Within PW91, NbRu2Al (Fm-3m) is found to have an average volume per atom of 14.8 Å3/atom. Experiment gives NbRu2Al (Fm-3m) a volume of 14.43 Å³/atom (diffraction).